Calculated properties

When Li2SiO3 (Cmc21) is measured, the volume is 9.84 Å³/atom (diffraction).
Task: estimate the r2SCAN result for Li2SiO3 [Cmc21].
Answer: mean atomic volume 9.7 Å3/atom

Task: estimate the r2SCAN result for CrCoLi2F7 [C2/m].
Answer: magnetization M 0.27 μB per atom